First-principles data

Formula & Symmetry & Case & Method & Remark & Result & lab value \\
\hline
Bi1 F7 Fr3 & #8 & - & HSE & - & computed min. direct gap 1.47 eV; computed energy gap including spin-orbit interaction 1.31 eV & - \\
Cu3 K3 S7 Th2 & #63 & single point on the r2SCAN geometry & G₀W₀@HSE06 & - & computed min. direct gap 2.89 eV & optical gap = 2.49 eV (at an unstated temperature, by optical spectroscopy) \\
Cl7 Po1 Ti3 & #156 & - & HSE & - & computed min. direct gap 2.25 eV; computed energy gap including spin-orbit interaction 1.95 eV & - \\
Br1 Tb1 & #166 & - & HSE & 4f levels left out & computed min. direct gap 1.19 eV & - \\
stannite CuZn2InS4 & I-42m & - & GW (G₀W₀@r²SCAN) & - & computed min. direct gap 2.10 eV; computed energy gap including spin-orbit interaction 2.08 eV; computed direct band gap with SOC 2.08 eV & - \\
Cu2 Mg1 S4 Si1 & #121 & - & GW (G₀W₀@r²SCAN) & - & computed min. direct gap 3.13 eV; computed energy gap including spin-orbit interaction 3.11 eV; computed direct band gap with SOC 3.11 eV & Cu2 Mg1 S4 Si1 (orthorhombic, Pmn21): band gap = 3.2 eV \\
Ag3 S4 Sb1 & #31 & - & GW (G₀W₀@r²SCAN) & - & computed min. direct gap 1.33 eV; computed energy gap including spin-orbit interaction 1.31 eV; computed direct band gap with SOC 1.31 eV & - \\
gamma-CuI & #216 & after r2SCAN+rVV10 structural relaxation & G₀W₀@r²SCAN & - & computed min. direct gap 2.97 eV & band gap = 2.95 eV \\